We ran PBE on LuNiBi [F-43m] (on the lattice of LuNiSb) and found that its Poisson's ratio (Hill average) is 0.270, its longitudinal speed of sound in a polycrystal is 4.041 km/s, its transverse speed of sound in a polycrystal is 2.269 km/s and its elastic Debye temperature is 273.4 K.
When Ta2O5 [Cmmm] (-0.5% biaxial strain in the (001) plane) is calculated with HSE06@PBE, the computed band gap is 3.98 eV. As measured, unstrained Ta2O5 (phase not stated) has a band gap of 3.85 eV (crystalline).
When CuSe [P4/nmm] is calculated with r2SCAN+rVV10, the density of states within about 0.2 eV of the Fermi level is 0.684 states/eV per atom and the mean Fermi velocity is 4.644 10⁵ m/s.
When a two-dimensional crystal of HfZrS4 (+0.75% biaxial strain in its plane) is calculated with PBEsol, the ionization energy is 6.43 eV.
We ran PBE on CdZn3S4 [P3m1] (+0.8% uniaxial strain along [0001]) (remark: without LO-TO splitting) and found that its top optical phonon is 322 cm-1.
We ran PBE on TiSiC2 [P63mc] (-1.5% biaxial strain in the (0001) plane) and found that its strain normal to the (0001) plane is 1.296 %.
We ran PBEsol on α′-CoFe and found that its net moment is 2.26 μB/atom. Measurements on it find a saturation moment per atom of 2.42 μB (ordered alloy).
When rock salt NbN (on the lattice of HfN) is calculated with PET-MAD-S 1.6 (machine-learned potential), the longitudinal speed of sound in a polycrystal is 5.800 km/s, the transverse speed of sound in a polycrystal is 2.720 km/s and the elastic Debye temperature is 402.4 K. Experiment gives unstrained NbN (Fm-3m) a Debye temperature of 363 K (calorimetric, heat capacity). Experiment gives unstrained NbN (hexagonal epsilon-NbN, P63/mmc) a longitudinal speed of sound of 8.77 km/s (ceramic, 300 K, ultrasonic interferometry) and a transverse speed of sound of 4.91 km/s (ceramic, 300 K, ultrasonic interferometry).
When ZnCdO2 [P4/mmm] (+3.6% biaxial strain in the (100) plane) is calculated with LDA, the density of states within about 0.2 eV of the Fermi level is 0.078 states/eV per atom, the energy relative to the unstrained cell is 23.42 meV/atom and the mean in-plane stress, positive in tension is 9.142 GPa.
We ran PBEsol+U on Pb2InNbO6 [P4/mmm] (remark: doubtful) and found that its hole mass (harmonic mean over directions) is 0.686 m_e.
We ran PBEsol on SnWO5 [Pm] (+2.4% uniaxial strain along [100], other dimensions held) and found that its mean distance to the nearest neighbour is 1.898 Å, its shortest distance from Sn to its first shell of neighbours is 1.953 Å and its longest distance from Sn to its first shell of neighbours is 2.239 Å.
We ran rigid-ion Morse (force field) on Mg5Zn2O7 [C2/m] and found that its shear modulus (Hill average) is 104.0 GPa, its Young's modulus (Hill average) is 260.1 GPa, its Poisson's ratio (Hill average) is 0.251, its longitudinal speed of sound in a polycrystal is 8.242 km/s, its transverse speed of sound in a polycrystal is 4.754 km/s and its elastic Debye temperature is 744.9 K.
We ran PBEsol on In2GaN3 [Imm2] and found that its volume is 14.0 Å³/atom.
We ran PBEsol on a two-dimensional crystal of Zr2S3Se (on the lattice of Sn2S3Se) and found that its ionization energy is 6.08 eV.
When BaTaO3 [Pm-3m] is calculated with r²SCAN, the volume is 13.8 Å³/atom.
We ran PBEsol on TiVMnCu [P4mm] and found that its volume is 12.6 Å³/atom.
We ran PBEsol on PbSi4C5 [P3m1] (remark: without LO-TO splitting) and found that its top optical phonon is 910 cm-1.
When Rb2PtCl4 [P4/mmm] (+3% uniaxial strain along [110]) is calculated with MACE-MPA-0+D3(BJ) (machine-learned potential), the volume is 32.3 Å³/atom.
We ran GLLB-SC on CaCl2 [Fm-3m] (+1% biaxial strain in the (001) plane) and found that its computed smallest direct gap is 8.414 eV. Experiment gives unstrained CaCl2 (Pnnm) a band gap of 10.5 eV (single crystal, XPS and quantum yield).
We ran PBEsol on ScBi2FeO6 [R3] (+0.75% uniaxial strain along [0001]) (remark: not the ground state) and found that its lowest optical phonon at the zone centre (negative if imaginary) is 82.93 cm⁻¹.
We ran PBEsol on NbCoPb [F-43m] (+4.5% biaxial strain in the (110) plane, other dimensions held) and found that its lowest optical phonon at the zone centre (negative if imaginary) is 143.6 cm⁻¹.
When RuAsP [Pmn21] (-2.25% uniaxial strain along [001]) is calculated with PBE, the computed smallest direct gap is 0.851 eV.
We ran MACE-MPA-0 (machine-learned potential) on Sc2AgSn [F-43m] (remark: without LO-TO splitting) and found that its top optical phonon is 161 cm-1.
We ran LDA on SnMoS4 [Cm] (-0.8% uniaxial strain along [010]) and found that its volume is 18.8 Å³/atom.